Computed values

Task: estimate the revPBE result for RhCu (No. 187).
Answer: computed band gap 0.00 eV

Q: What does r²SCAN give for Ge3ZrO8 (No. 115) (lattice parameters set to Hf3ZrO8 values) (remark: doubtful: the gap is so narrow that the bands may be inverted)?
A: The hole effective mass (harmonic mean over directions) is 0.235 m0.

Q: What does AM05 give for TiPtSe2Te2 (P3m1) (+1.5% biaxial strain in the (0001) plane) (remark: doubtful: the average over energy may be far from the value at the Fermi level itself, and can even change the other way)?
A: The average DOS within approximately ±0.4 eV of the Fermi level is 0.414 states/eV per atom.

Q: What does GGA-PBEsol give for 1:2 ordered perovskite Ba3MgNb2O9 (-2.4% uniaxial deformation along [0001])?
A: The hole effective mass (harmonic mean over directions) is 1.277 m0, the E(ε) − E(0) is 6.249 meV per atom and the uniaxial normal stress (compression negative) is -6.090 GPa.

Task: estimate the GGA-PBE result for NiPt3Pd2Au2 (No. 42) ((010) biaxial strain, ε = +2.25%).
Answer: V/N 16.0 Å³/atom

Task: estimate the HSE result for glaserite-type K1.5Na0.5CrO4 (-3% strain along the [0001] axis, no transverse cell relaxation).
Answer: computed band gap 4.26 eV

Q: What does SCAN give for TaWMo2 (No. 10) (remark: doubtful: it includes the strain energy of another functional's geometry)?
A: The ΔEf is -0.08 eV per atom.

Task: estimate the LDA result for Pb2CuTeO6 (I4/m) (+2% biaxial strain in the (001) plane).
Answer: net magnetic moment μ 0.00 μ_B/atom

Task: estimate the PET-MAD-S 1.6+D3(BJ) (machine-learned potential) result for CsYF4 (R-3m).
Answer: ΔEf -4.01 eV per atom

Task: estimate the LAK result for TiVCN (No. 123).
Answer: average DOS within approximately ±0.2 eV of the Fermi level 0.541 states/eV per atom and average electron speed at the Fermi level 4.695 10⁵ m/s

Task: estimate the PBE+D3 result for Sn3SiC4 (P-43m).
Answer: V/N 14.7 Å³/atom

Task: estimate the GGA-PBEsol result for HfVO4 (No. 7) ((001) biaxial strain, ε = +1%).
Answer: unit-cell parameter a 4.938 angstrom, unit cell dimension b 4.900 angstrom, cell length c 5.249 angstrom, mass density 7.725 g/cm3, mean nearest-neighbour (NN) spacing 1.904 angstrom and shortest V–neighbor distance in the first coordination shell 1.820 angstrom

Q: What does GGA-PBE give for Pb2AlTaO6 (P4/mmm) (+0.5% biaxial strain in the (001) plane)?
A: The minimum optical phonon frequency ω_min at the Γ point (imaginary modes negative) is -34.03 cm⁻¹, the average high-frequency dielectric constant is 6.599 and the isotropically averaged refractive index n(λ → ∞) is 2.569.

In experiments on MnNiO3 (rhombohedral, R-3), the band gap is 2.2 eV (nanostructure, UV-visible absorption).
Task: estimate the r²SCAN result for ilmenite-type MnNiO3 (+4.5% strain along the [1-100] axis, no transverse cell relaxation) (remark: not the ground state).
Answer: computed band gap 1.19 eV

Task: estimate the MACE-MPA-0+D3(BJ) (machine-learned potential) result for ZnScAlO4 (No. 74) (lattice parameters set to ZnGaAlO4 values).
Answer: Hill shear modulus 76.40 GPa, E_Hill 207.1 GPa, ν_VRH 0.356, vL (polycrystal) 8.489 km/s, aggregate shear-wave velocity VS 4.019 km/s and Debye temperature (elastic) 622.9 K

Task: estimate the GGA-PBE result for GeSiO3 (No. 38) (remark: without LO-TO splitting).
Answer: highest phonon wavenumber at q = 0 (without LO–TO splitting) 891 cm⁻¹

Task: estimate the LDA result for RuNi (No. 123).
Answer: average DOS within approximately ±0.2 eV of the Fermi level 1.356 states/eV per atom and average electron speed at the Fermi level 3.763 10⁵ m/s

Task: estimate the MEAM (force field) result for PdNi2 (No. 194).
Answer: minimum optical phonon frequency ω_min at the Γ point (imaginary modes negative) 93.37 cm⁻¹

Q: What does EAM (force field) give for Au3Fe (No. 12)?
A: The minimum optical phonon frequency ω_min at the Γ point (imaginary modes negative) is 62.50 cm⁻¹.

Task: estimate the GGA-PBE result for TiNbVN3 (No. 156) (+1.6% biaxial strain parallel to (11-20), zero out-of-plane strain).
Answer: mean nearest-neighbour (NN) spacing 2.153 angstrom, shortest Ti–neighbor distance in the first coordination shell 2.181 angstrom and d_max from Ti to its first coordination shell 2.192 angstrom

Experimentally, SrHfO3 (Pm-3m) has a = 4.08 Å (E2_1 (perovskite type), listed as cubic, diffraction). Experimentally, SrHfO3 (perovskite) has a density of 7.74 g/cm³ (from unit-cell volume).
Task: estimate the GGA-PBEsol result for cubic SrHfO3.
Answer: unit-cell parameter a 4.106 angstrom, mass density 7.536 g/cm3 and mean nearest-neighbour (NN) spacing 2.223 angstrom

Q: What does CHGNet 0.3.0 (machine-learned potential) give for ordered In0.75Ga0.25N (No. 156)?
A: The V/N is 15.0 Å³/atom.

When CsPbClBr2 (alloy, Pnma) at ambient pressure is measured, the band gap is 2.59 eV.
Q: What does WC give for CsPbClBr2 (P4/mmm) (at 1 GPa)?
A: The computed band gap is 1.36 eV.

Q: What does GGA-PBE give for VTaGe2 (No. 166)?
A: The ΔEf is 0.10 eV per atom.